DFT results

Formula	Space group	System	Method	Remark	Result	experimental value
hafnium(III) nitride	P6₃/mmc	-	PBEsol	-	V/N 11.8 Å^3/atom	HfN (Fm-3m): volume = 11.53 Å³/atom (diffraction)
brookite titanium(IV) oxide	Pbca	-	r2SCAN	-	lattice parameter a 5.151 angstrom; b 9.194 angstrom; c-axis lattice parameter 5.457 angstrom; crystal density 4.105 g/cm^3; average distance from each atom to its closest neighbor 1.889 angstrom; distance from oxygen to the closest atom in its first coordination shell 1.871 angstrom	a = 9.19 Å (oP24, on the paper's own axes), density = 4130 kg/m³ (brookite, calculated from lattice parameters)
Sc₂GaInN₄	R3m	(0001) biaxial strain, ε_∥ = +3%, ε_⊥ = 0	PBE	-	computed minimum direct band gap 1.037 eV	-
ordered Al₀.₅In₀.₅N	R3̄m	-	PET-MAD-S 1.6 (machine-learned potential)	-	formation energy per atom -0.57 eV per atom	-
Cd3Se2Te	Immm	-	PET-MAD-S 1.6 (machine-learned potential)	-	V/N 24.7 Å^3/atom	-
AlGaHgTe₄	I4̄	-	PBEsol	doubtful	average electron effective mass 0.12 m₀	-
ZnMgSSe	P3m1	with the lattice vectors of CdZnSSe	PBE	-	hole eff. mass (directional harmonic avg.) 0.452 m₀	-
GeHfO₄	Cmmm	-	PBE	-	V/N 11.4 Å^3/atom	GeHfO4 (I41/a): volume = 10.34 Å³/atom (diffraction)
TiPtSi	F4̄3m	-	r2SCAN	-	avg. Fermi velocity v_F 2.100 10⁵ m/s; maximum site-projected spin moment 0.208 μB	-
HfWTi2C4	C2/m	+5.4% shear strain between [100] and [010]	PBE	-	DOS within ~0.2 eV of E_F 0.308 states/eV per atom; E(ε) − E(0) 21.78 meV atom⁻¹; τ 11.99 GPa	-
GaNdGe	P6̄m2	-	MACE-MPA-0 (machine-learned potential)	not the ground state	elastic stiffness constant C44 55.33 GPa; isotropic Poisson ratio (VRH) 0.233; polycrystalline longitudinal sound velocity 4.317 km/s; polycrystalline transverse sound velocity 2.548 km/s; elastic Debye temperature θ_D 299.0 K	-
Fe3PtNi2	P4/mmm	on the lattice of Fe3PtPd2	LDA (VWN)	-	DOS within ~0.2 eV of E_F 0.865 states/eV per atom; spin polarization ratio near the Fermi energy -57.86 %; maximum site-projected spin moment 2.869 μB	-
CSi₄	Imma	-	PBE	-	DOS within ~0.2 eV of E_F 0.082 states/eV per atom	-
Na2VO3F	Pnma	-	PBE+U	-	magnetic moment per atom 0.00 μB/atom	-
tungsten(IV) sulfide	-	two-dimensional crystal	revPBE	-	computed energy band gap 0.00 eV	-
Zn₂SrCO	P3m1	-	SevenNet-l3i5 (machine-learned potential)	-	elastic stiffness constant C11 -488.6 GPa; elastic stiffness constant C12 731.6 GPa; elastic stiffness constant C13 42.03 GPa; elastic stiffness constant C33 153.9 GPa; elastic stiffness constant C44 -969.1 GPa	-
GeSiO4	Cmmm	-	PBE	-	V/N 9.0 Å^3/atom	-
GaBNSb	R3m	-	rev-vdW-DF2	-	crystal density 5.836 g/cm^3; average distance from each atom to its closest neighbor 1.859 angstrom; lattice parameter a 3.494 angstrom; c-axis lattice parameter 17.46 angstrom; B-site bond distance averaged over the first neighbor shell 1.540 angstrom	-
YPd2Si2	I4/mmm	-	PBE	-	ρ_0 × λ (∥ c) 7.636 10⁻¹⁶ Ω m²	-
Pt₄MgAu	P6̄	-	SevenNet-0 (machine-learned potential)	without LO-TO splitting	maximum zone-center phonon frequency (no LO-TO splitting) 250 1/cm	-
SbVNbO₆	P1̄	-	PBE+U	-	magnetic moment per atom 0.11 μB/atom	-
PbCoAg₂	Fm3̄m	-	PET-OMat-S (machine-learned potential)	not the ground state; without LO-TO splitting	maximum zone-center phonon frequency (no LO-TO splitting) 119 1/cm	-
CdZnS2	P3m1	-1.2% biaxial strain in the (10-10) plane	r2SCAN	-	c-axis lattice parameter 26.00 angstrom; crystal density 4.537 g/cm^3; average distance from each atom to its closest neighbor 2.390 angstrom; distance from cadmium to the closest atom in its first coordination shell 2.490 angstrom; longest Cd–X distance (X = first-shell neighbor) 2.519 angstrom; out-of-plane strain ε_⊥ for the (101̄0) orientation 1.212 %	-
Zn₃Hg₂S₄Se	Imm2	-	PBEsol	-	hole eff. mass (directional harmonic avg.) 0.174 m₀	-
NbScSi₄	I4/mmm	-	PET-OMat-S (machine-learned potential)	without LO-TO splitting	maximum zone-center phonon frequency (no LO-TO splitting) 408 1/cm	-
HgCd₂S₂Se	P3m1	at p = 2 GPa	AM05	-	V/N 25.4 Å^3/atom	-
BiAg₂PO₆	R3	+1.2% [0001] uniaxial strain	LDA	-	mean transverse strain ε_trans -0.381 %	-
ordered In₀.₈₇₅Al₀.₁₂₅As	Pmm2	biaxial ε_∥ = +1.5%, (001) plane	PET-OMAD-S (machine-learned potential)	-	E(ε) − E(0) 2.763 meV atom⁻¹; mean in-plane stress σ_∥ (positive = tensile) 1.051 GPa	-
β′-ZnAu	-	-	PBE+D4	-	V/N 15.5 Å^3/atom	volume = 16.23 Å³/atom (diffraction)
W₂Ta₂S₅Se₃	Cm	-	PBE+D3(BJ)	-	DOS within ~0.4 eV of E_F 0.407 states/eV per atom	-
MgNaAs	P4/nmm	+0.75% [001] uniaxial strain	PBE	-	mean transverse strain ε_trans -0.171 %	-
rock-salt TiN	Fm-3m	+3% uniaxial strain along [001]	PBE	-	DOS within ~0.2 eV of E_F 0.442 states/eV per atom; avg. Fermi velocity v_F 6.743 10⁵ m/s; E(ε) − E(0) 13.21 meV atom⁻¹; longitudinal stress in uniaxial tension (+) or compression (−) 13.80 GPa	-